DFT (LDA) gives rock-salt SnS (Fm-3m) a longitudinal sound velocity vl (polycrystalline) of 4.600 km/s, a transverse sound velocity vt of the polycrystalline aggregate of 2.597 km/s and an elastic-constant Debye temperature TD of 301.2 K. Measurements on SnS (Pnma) find a longitudinal speed of sound of 3715 m/s (ultrasonic pulse echo), a transverse speed of sound of 1701 m/s (ultrasonic pulse echo) and a Debye temperature of 190 K (effective lattice temperature seen by Sn, high-temperature region, 119Sn Mössbauer recoil-free fraction).

r2SCAN+D3(BJ)-ATM gives hexagonal SiSn (P63mc, #186) a longitudinal sound velocity vl (polycrystalline) of 5.176 km/s, a transverse sound velocity vt of the polycrystalline aggregate of 3.059 km/s and an elastic-constant Debye temperature TD of 336.7 K.

DFT (LDA) gives cubic ruthenium diselenide a longitudinal sound velocity vl (polycrystalline) of 6.005 km/s, a transverse sound velocity vt of the polycrystalline aggregate of 3.520 km/s and an elastic-constant Debye temperature TD of 446.8 K.

PET-MAD-S 1.6 (machine-learned potential) predicts that cubic RbHgCl3 (Pm-3m, #221) has a longitudinal sound velocity vl (polycrystalline) of 3.337 km/s, a transverse sound velocity vt of the polycrystalline aggregate of 1.683 km/s and an elastic-constant Debye temperature TD of 181.6 K.

MACE-MPA-0 (machine-learned potential) gives cubic CdZnIn4O8 (F-43m, #216) a longitudinal sound velocity vl (polycrystalline) of 5.476 km/s, a transverse sound velocity vt of the polycrystalline aggregate of 2.747 km/s and an elastic-constant Debye temperature TD of 381.9 K.

DFT (LDA) predicts that bct elemental tin (I4/mmm, #139) (starting from the Immm structure) has a longitudinal sound velocity vl (polycrystalline) of 3.076 km/s, a transverse sound velocity vt of the polycrystalline aggregate of 1.282 km/s and an elastic-constant Debye temperature TD of 146.2 K. In the lab, Sn (I41/amd) shows a longitudinal speed of sound of 3.32 km/s (polycrystal, 295 K), a transverse speed of sound of 1.67 km/s (298 K) and a Debye temperature of 200 K (compiled low-temperature limit).

PET-OMat-S (machine-learned potential) gives simple cubic Bi (Pm-3m) a longitudinal sound velocity vl (polycrystalline) of 2.639 km/s, a transverse sound velocity vt of the polycrystalline aggregate of 1.355 km/s and an elastic-constant Debye temperature TD of 137.7 K. Experiment gives Bi (R-3m) a longitudinal speed of sound of 2.18 km/s (plate (bulk) velocity), a transverse speed of sound of 1.1 km/s (293 K, isotropic solid) and a Debye temperature of 118 K (calorimetric, low-temperature limit).

MACE-MPA-0 (machine-learned potential) predicts that rock-salt GaN (Fm-3m) has a longitudinal sound velocity vl (polycrystalline) of 7.021 km/s, a transverse sound velocity vt of the polycrystalline aggregate of 3.979 km/s and an elastic-constant Debye temperature TD of 617.8 K. Experiment gives GaN (P63mc) a longitudinal speed of sound of 7.8 km/s (from the single-crystal elastic constants), a transverse speed of sound of 4.444 km/s (single crystal, average of measured single-crystal elastic constants) and a Debye temperature of 608 K.

DFT (r2SCAN) predicts that rock-salt GeSe (Fm-3m) has a longitudinal sound velocity vl (polycrystalline) of 4.739 km/s, a transverse sound velocity vt of the polycrystalline aggregate of 2.932 km/s and an elastic-constant Debye temperature TD of 342.6 K.

PBE+D3(BJ) gives hexagonal indium(II) telluride (InTe) (P63/mmc, #194) a longitudinal sound velocity vl (polycrystalline) of 3.321 km/s, a transverse sound velocity vt of the polycrystalline aggregate of 1.816 km/s and an elastic-constant Debye temperature TD of 194.3 K. Measurements on InTe (I4/mcm) find a Debye temperature of 169 K (single crystal, calorimetric, T^3 term of the specific heat).

PET-OMAD-S+D3(BJ) (machine-learned potential) predicts that cubic NaSrIn3P4 (P-43m, #215) has a longitudinal sound velocity vl (polycrystalline) of 4.162 km/s, a transverse sound velocity vt of the polycrystalline aggregate of 1.775 km/s and an elastic-constant Debye temperature TD of 200.9 K.

rigid-ion Morse (force field) gives rhombohedral BaCaTi2O6 (R3m, #160) (remark: doubtful) a longitudinal sound velocity vl (polycrystalline) of 7.654 km/s, a transverse sound velocity vt of the polycrystalline aggregate of 4.348 km/s and an elastic-constant Debye temperature TD of 625.8 K.

CHGNet 0.3.0 (machine-learned potential) gives L12 Pt3Zn a longitudinal sound velocity vl (polycrystalline) of 3.730 km/s, a transverse sound velocity vt of the polycrystalline aggregate of 1.273 km/s and an elastic-constant Debye temperature TD of 173.9 K.

optB88-vdW gives β-mercuric sulfide (F-43m, #216) a longitudinal sound velocity vl (polycrystalline) of 3.090 km/s, a transverse sound velocity vt of the polycrystalline aggregate of 1.310 km/s and an elastic-constant Debye temperature TD of 146.4 K. In experiments on HgS (cinnabar, P3121), the longitudinal speed of sound is 2.4 km/s and the transverse speed of sound is 1.27 km/s. In experiments on HgS (phase not stated), the Debye temperature is 152 K (calorimetric, extrapolated to 0 K).

r2SCAN+rVV10 gives orthorhombic Al4PAs3 (Amm2, #38) a longitudinal sound velocity vl (polycrystalline) of 6.465 km/s, a transverse sound velocity vt of the polycrystalline aggregate of 3.681 km/s and an elastic-constant Debye temperature TD of 433.9 K.

PET-MAD-S 1.6 (machine-learned potential) gives B2 TiRu a longitudinal sound velocity vl (polycrystalline) of 5.977 km/s, a transverse sound velocity vt of the polycrystalline aggregate of 3.475 km/s and an elastic-constant Debye temperature TD of 470.6 K.

MACE-MPA-0 (machine-learned potential) predicts that KYHf2O6 (Fm-3m) has a longitudinal sound velocity vl (polycrystalline) of 6.345 km/s, a transverse sound velocity vt of the polycrystalline aggregate of 3.546 km/s and an elastic-constant Debye temperature TD of 489.5 K.

EAM (force field) predicts that cubic CoPtNi6 (Fm-3m, #225) has a longitudinal sound velocity vl (polycrystalline) of 5.150 km/s, a transverse sound velocity vt of the polycrystalline aggregate of 2.595 km/s and an elastic-constant Debye temperature TD of 388.0 K.

DFT (r2SCAN) gives monoclinic InGaAlSb3 (Cm, #8) a longitudinal sound velocity vl (polycrystalline) of 4.176 km/s, a transverse sound velocity vt of the polycrystalline aggregate of 2.388 km/s and an elastic-constant Debye temperature TD of 251.3 K.

PW91 gives rock-salt indium(III) nitride (Fm-3m, #225) a longitudinal sound velocity vl (polycrystalline) of 5.899 km/s, a transverse sound velocity vt of the polycrystalline aggregate of 3.375 km/s and an elastic-constant Debye temperature TD of 474.2 K. As measured, InN (P63mc) has a Debye temperature of 660 K (298 K).

MACE-MPA-0 (machine-learned potential) gives cubic NaSn3 (Pm-3m, #221) a longitudinal sound velocity vl (polycrystalline) of 3.185 km/s, a transverse sound velocity vt of the polycrystalline aggregate of 1.512 km/s and an elastic-constant Debye temperature TD of 169.7 K.

PET-MAD-S 1.6 (machine-learned potential) predicts that rock-salt lanthanum monosulphide has a longitudinal sound velocity vl (polycrystalline) of 5.223 km/s, a transverse sound velocity vt of the polycrystalline aggregate of 2.824 km/s and an elastic-constant Debye temperature TD of 318.4 K. Experiment gives it a Debye temperature of 276 K (calorimetric, low-temperature specific heat).

DFT (r2SCAN) predicts that cubic aluminium phosphide has a longitudinal sound velocity vl (polycrystalline) of 8.249 km/s, a transverse sound velocity vt of the polycrystalline aggregate of 4.694 km/s and an elastic-constant Debye temperature TD of 567.1 K. In experiments on it, the Debye temperature is 687 K (300 K).

DFT (PBE) predicts that orthorhombic nickel monosilicide (NiSi) (Pmmn, #59) has a longitudinal sound velocity vl (polycrystalline) of 6.469 km/s, a transverse sound velocity vt of the polycrystalline aggregate of 3.260 km/s and an elastic-constant Debye temperature TD of 479.3 K. As measured, NiSi (Pnma) has a Debye temperature of 497 K (single crystal, calorimetric, T^3 term of the low-temperature specific heat).

PET-OMat-S+D3(BJ) (machine-learned potential) gives cubic HfPtGe (F-43m, #216) (lattice parameters set to TiPtGe values) a longitudinal sound velocity vl (polycrystalline) of 4.813 km/s, a transverse sound velocity vt of the polycrystalline aggregate of 2.216 km/s and an elastic-constant Debye temperature TD of 287.1 K.

PET-MAD-S 1.6 (machine-learned potential) predicts that NiO (Fm-3m) has a longitudinal sound velocity vl (polycrystalline) of 6.382 km/s, a transverse sound velocity vt of the polycrystalline aggregate of 2.619 km/s and an elastic-constant Debye temperature TD of 429.2 K. When NiO (Fm-3m) is measured, the longitudinal speed of sound is 6.6 km/s (293 K), the transverse speed of sound is 3.68 km/s (293 K) and the Debye temperature is 595 K (single crystal, calorimetric, low-temperature specific heat).

DFT (PBEsol) predicts that hexagonal diamond Si (P63/mmc) has a longitudinal sound velocity vl (polycrystalline) of 8.666 km/s, a transverse sound velocity vt of the polycrystalline aggregate of 5.106 km/s and an elastic-constant Debye temperature TD of 620.3 K. Experimentally, Si (Fd-3m) has a longitudinal speed of sound of 8.929 km/s (298 K, quasi-isotropic) and a transverse speed of sound of 5.84 km/s (approximate). Experimentally, Si (phase not stated) has a Debye temperature of 645 K (low-temperature value).

SevenNet-0 (machine-learned potential) predicts that cubic BaCaSn2O6 (Fm-3m, #225) has a longitudinal sound velocity vl (polycrystalline) of 6.418 km/s, a transverse sound velocity vt of the polycrystalline aggregate of 3.674 km/s and an elastic-constant Debye temperature TD of 503.1 K.

SevenNet-l3i5 (machine-learned potential) predicts that cubic Na2InAl (F-43m, #216) has a longitudinal sound velocity vl (polycrystalline) of 3.478 km/s, a transverse sound velocity vt of the polycrystalline aggregate of 1.593 km/s and an elastic-constant Debye temperature TD of 186.5 K.

GFN1-xTB (tight binding) gives cubic SiGe (F-43m, #216) (lattice parameters set to SiSn values) a longitudinal sound velocity vl (polycrystalline) of 5.609 km/s, a transverse sound velocity vt of the polycrystalline aggregate of 2.946 km/s and an elastic-constant Debye temperature TD of 325.1 K.

WC predicts that cubic lead(II) selenide (PbSe) (Fm-3m, #225) (at a pressure of 4 GPa) has a longitudinal sound velocity vl (polycrystalline) of 3.712 km/s, a transverse sound velocity vt of the polycrystalline aggregate of 2.004 km/s and an elastic-constant Debye temperature TD of 221.9 K. Measurements on PbSe (Fm-3m) at ambient pressure find a longitudinal speed of sound of 3200 m/s (300 K, ultrasonic pulse-echo) and a transverse speed of sound of 1750 m/s (300 K, ultrasonic pulse-echo). Measurements on PbSe (rock salt, Fm-3m) at ambient pressure find a Debye temperature of 153 K (ceramic, calorimetric, low-temperature heat capacity).

DFT (PBEsol) predicts that Ga3PAsSb (P3m1) (remark: doubtful: the k-mesh, or the interpolation on it, may be too coarse) has a longitudinal sound velocity vl (polycrystalline) of 4.731 km/s, a transverse sound velocity vt of the polycrystalline aggregate of 2.683 km/s and an elastic-constant Debye temperature TD of 309.2 K.